According to PBE+D3(BJ), GaAl2In9Te3Se9 in P31m ((0001) plane strained biaxially by +1%) has a hole eff. mass (directional harmonic avg.) of 0.125 mₑ, an energy difference ΔE with respect to the unstrained lattice of 1.426 meV atom⁻¹ and a half-trace of the in-plane stress tensor (compression negative) of 0.754 GPa.

According to GGA-PBE, rocksalt HfN in Fm-3m has a bulk modulus of 268 GPa. As measured, HfN (Fm-3m) has a bulk modulus of 260 GPa.

According to RPBE, rocksalt RbI has a direction-averaged optical dielectric constant of 2.509, a zero-frequency electronic refractive index (directional average) of 1.584 and a signed birefringence (n_ε − n_ω) of 0.000. As measured, it has an electronic permittivity of 2.6 (table mostly at 300 K) and a refractive index of 1.65 (rocksalt, single crystal).

According to LAK, Ti2NbZrO8 in C222 (remark: doubtful: it includes the strain energy of another functional's geometry) has a formation energy of -3.36 eV/atom.

At the r²SCAN level, ordered GaP0.5As0.5 in Pmn21 ((001) plane strained biaxially by +2%) shows an a of 4.012 Å, a b lattice parameter of 8.021 Å, a unit-cell parameter c of 5.453 Å, a density of 4.644 g/cm3, a mean NN distance of 2.398 Å and a shortest center-to-vertex distance in the Ga coordination polyhedron of 2.379 Å.

At the LAK level, Ge3NbSe8 in Pm-3m (at 4.5 GPa) shows an average DOS within approximately ±0.4 eV of the Fermi level of 0.572 states/eV per atom.

At the rev-vdW-DF2 level, Sn4C3Ge in Pmm2 shows a density of 6.331 g/cm3, a mean NN distance of 2.250 Å, an a of 3.032 Å, a b lattice parameter of 3.498 Å, a unit-cell parameter c of 14.43 Å and an average distance from the Sn site to its first coordination shell of 2.375 Å.

At the revTPSS level, PbSb2O6-type SrSb2O6 shows a cell volume per atom of 14.8 Å^3/atom. When it is measured, the volume is 14.35 Å³/atom (294 K, diffraction).

According to GGA-PBEsol, Pb2Cs2Br5I in Cmmm (+1.6% biaxial strain in (010), no Poisson relaxation) has a calculated minimum vertical band gap of 1.535 eV.

At the WC level, cubic perovskite CoLaO3 shows an average DOS within approximately ±0.2 eV of the Fermi level of 0.848 states/eV per atom and a spin polarization P close to the Fermi level of -80.09 %.

According to PET-OMat-S (machine-learned potential), ordered Si0.5Ge0.5 in P3m1 has a cell volume per atom of 22.0 Å^3/atom.

According to GGA-PBEsol, γ-Si3N4 in Fd-3m has a calculated minimum vertical band gap of 3.312 eV. In the lab, it shows a band gap of 4.85 eV (powder, soft X-ray emission and absorption).

According to GGA-PBEsol, HfCa4N4 in P-1 ((100) plane strained biaxially by -1%) has an effective mass of electrons of 0.39 mₑ.

According to rev-vdW-DF2, ordered PbS0.125Se0.875 in Amm2 (under uniaxial strain of +1% in the [100] direction) has a cell volume per atom of 29.3 Å^3/atom.

According to r²SCAN, Cr2Nb4Rb2O13 in C2/m has a magnetization M of 0.00 μB per atom.

At the GGA-PBEsol level, Pt2Cu3La in P6/mmm (under uniaxial strain of +1.6% in the [1-100] direction) shows a cell volume per atom of 16.5 Å^3/atom.

According to GGA-PBEsol, Hf3TiN4 in R-3m (+2% biaxial strain in the (0001) plane) has a calculated E_g of 0.00 eV.

At the RPBE level, ordered Sn0.5Ge0.5 in F-43m shows a cell volume per atom of 30.8 Å^3/atom.

At the GGA-PBEsol level, PbBr2 in P42/mnm shows a hole eff. mass (directional harmonic avg.) of 0.989 mₑ.

At the SevenNet-l3i5 (machine-learned potential) level, PbHfSr2O6 in P4/mmm (remark: without LO-TO splitting) shows an ω_max(Γ) of 717 cm⁻¹.

According to GGA-PBE, a free-standing 2D crystal of PtZrS4 (uniaxial ΔL/L_0 = +2% along the in-plane direction orthogonal to a shortest lattice vector) has an E_vac − E_VBM of 6.21 eV.

At the GGA-PBEsol level, half-Heusler PtTiGe ((001) plane strained biaxially by -0.8%) shows a hole eff. mass (directional harmonic avg.) of 0.647 mₑ, an energy difference ΔE with respect to the unstrained lattice of 1.381 meV atom⁻¹ and a half-trace of the in-plane stress tensor (compression negative) of -1.519 GPa.

At the SevenNet-l3i5+D3(BJ) (machine-learned potential) level, K4NaCl5 in C2/m shows a cell volume per atom of 28.7 Å^3/atom.

According to r2SCAN+rVV10, VTaO4 in P-4m2 (at 2.5 GPa) has a calculated E_g of 0.84 eV.